First-principles data

compound & space group & system & functional & remark & result & measured \\
\hline
monoclinic FePdNi & C2/m & - & MACE-MPA-0 (machine-learned potential) & - & E$_{f}$ -0.05 eV per atom & - \\
tetragonal WCo$_{4}$Ti$_{5}$ & P4/mmm & - & SevenNet-0 (machine-learned potential) & - & atomic volume 13.8 A^3/atom & - \\
tetragonal FeCo$_{2}$Ni$_{9}$ & P4/mmm & at p = 8 GPa & PBEsol & - & density of states within about 0.4 eV of the Fermi energy 1.220 states/eV per atom; spin polarisation near the Fermi level -68.00 %; maximum local spin moment 2.715 μB; MAE (positive for easy axis) -0.021 meV atom⁻¹; volumetric magnetocrystalline anisotropy K$_{mc}$ (positive for easy axis, negative for easy plane) -0.334 MJ/m³; orbital moment of the most magnetic element 0.050 μB & - \\
rhombohedral HfZrVTe$_{6}$ & R3 & - & r2SCAN+D3(BJ) & - & atomic volume 28.8 A^3/atom & - \\
FeMnPt3Ni & P4mm & at 6 GPa & PBEsol & not the ground state & density of states within about 0.2 eV of the Fermi energy 1.312 states/eV per atom; spin polarisation near the Fermi level 20.11 %; maximum local spin moment 2.749 μB; orbital moment of the most magnetic element 0.070 μB & - \\
tetragonal Hf$_{5}$Mn$_{4}$Co & P4/mmm & - & HSE06 & doubtful: it relaxed to a cell whose proportions differ from the given one's by over 8% & calculated energy gap 0.00 eV & - \\
Y6Ru4ZnCd & P4/mmm & -1.5% uniaxial strain along [001] & PBEsol & doubtful & strain-induced change in total energy 0.976 meV atom⁻¹ & - \\
orthorhombic Li$_{2}$HgSiS$_{2}$Se$_{2}$ & Fmm2 & - & HSE06 & - & calculated energy gap 2.30 eV & - \\
BiAlB2O6 & C2 & - & PBEsol & - & unit-cell parameter a 7.323 Å; b 5.727 Å; c lattice constant 6.981 Å; D$_{calc}$ 4.167 g cm⁻³; average nearest-neighbour interatomic distance 1.481 Å; β (conventional cell) 105.8 ° & - \\
Ti3Pd2PtIn3 & P-62m & - & r2SCAN+rVV10 & - & net magnetic moment μ 0.25 μB/atom & - \\
orthorhombic LaPd & Cmcm & - & r2SCAN & - & unit-cell parameter a 3.975 Å; b 11.14 Å; c lattice constant 4.628 Å; D$_{calc}$ 7.948 g cm⁻³; average nearest-neighbour interatomic distance 3.064 Å & a = 3.947, b = 11.036, c = 4.663 Å (Guinier powder diffraction, on the paper's own axes) \\
monoclinic GaSeBr$_{7}$ & Pc & uniaxial strain ∥ [100]: +2% & PBEsol0 & - & calculated energy gap 3.81 eV & - \\
tetragonal Co$_{2}$AgCu$_{2}$ & I4mm & - & r2SCAN & - & density of states within about 0.2 eV of the Fermi energy 0.456 states/eV per atom; spin polarisation near the Fermi level -43.91 %; maximum local spin moment 1.904 μB & - \\
cubic TaPt & Pm$\bar{3}$m & lattice parameters set to TaCo values & r2SCAN & - & average nearest-neighbour interatomic distance 2.661 Å; average of the 8 shortest interatomic distances from the Pt site 2.661 Å & - \\
monoclinic Ga$_{4}$TeSe$_{3}$ & Cm & uniaxial strain ∥ [010]: +1.6% & r2SCAN+D3(BJ) & - & m$_{h}$* (harmonic average over directions) 0.298 m₀; strain-induced change in total energy 1.653 meV atom⁻¹; longitudinal stress in uniaxial tension (+) or compression (−) 1.311 GPa & - \\
rhombohedral VHfTaS$_{6}$ & R$\bar{3}$ & R$\bar{3}$ chemical order, 0% hetero-pairs & SevenNet-0 (machine-learned potential) & doubtful: it includes the strain energy of another functional's geometry & E$_{f}$ -1.12 eV per atom & - \\
Hf2V6SiGe3 & C2 & on the lattice of Hf2Ta6SiGe3 & PBEsol & - & R(589 nm) 52.70 %; index of refraction at 589 nm 3.141; extinction coefficient at 589 nm 3.069; index of refraction at 193 nm 1.567; extinction coefficient at 193 nm 2.467 & - \\
orthorhombic lithium cyanide (LiCN) & Pnma & [001]–[010] shear strain: +2.4% & PBEsol & doubtful & m$_{h}$* (harmonic average over directions) 6.217 m₀ & - \\
monoclinic LaY$_{2}$Al$_{3}$O$_{9}$ & Cm & - & HSE06 & - & average of the 6 shortest interatomic distances from the Al site 2.178 Å & - \\
triclinic C$_{3}$H$_{5}$N$_{9}$ & P$\bar{1}$ & - & rVV10 & - & calculated minimum direct energy gap 3.176 eV & - \\
monoclinic Au$_{2}$Al$_{2}$SeS$_{3}$ & C2 & - & PBEsol & - & bulk modulus B$_{0}$ 51 GPa & - \\
Fe5Pt6Ni & Cmmm & - & r2SCAN & - & net magnetic moment μ 1.63 μB/atom & - \\
triclinic MgCdHg$_{2}$Se$_{4}$ & P$\bar{1}$ & - & r2SCAN & - & electron band mass 0.32 m₀ & - \\
CdBr2 & - & sheet, +2% uniaxial strain in its plane, at right angles to a shortest lattice vector, other dimensions held & MACE-MPA-0+D3(BJ) (machine-learned potential) & - & lowest zone-center optical phonon frequency (negative if imaginary) 62.60 cm^-1 & - \\